Simulation summary

compound & symmetry & system & observed & method & remark & result \\
\hline
Ca$_2$HfO$_4$ & Pbam, #55 & Bi on the Hf site, site fraction 1/4 & - & HSE06 hybrid DFT & doubtful: the run may have ended in a false, metastable or unconverged electronic or spin state & calculated widest gap near the Fermi level 2.619 eV; calculated gap between filled and empty levels 0.000 eV; net spin moment of the cell 0.333 μB; largest spin moment on one atom 0.063 μB \\
NiC2O4 & P21/c & neutral C vacancy, 28-atom cell & - & DD-RSH-CAM & not the ground state & calculated widest gap near the Fermi level 6.047 eV; calculated gap between filled and empty levels 6.047 eV; net spin moment of the cell 8 μB; largest spin moment on one atom 1.850 μB \\
iron disilicide & Cmce, #64 & Os on the Fe site (site 2 of 2), site fraction 1/8 & undoped FeSi2 (beta (orthorhombic), Cmce): band gap = 0.81 eV (single crystal, 4 K, optical transmission) & rev-vdW-DF2 & - & calculated widest gap near the Fermi level 0.614 eV; calculated gap between filled and empty levels 0.614 eV \\
CdZn3Se4 & Pmm2 & - & CdZn3Se4 (alloy, F-43m): band gap = 2.46 eV (film, 15 K, photoluminescence) & DFT-LDA & - & calculated widest gap near the Fermi level 0.766 eV; calculated gap between filled and empty levels 0.766 eV \\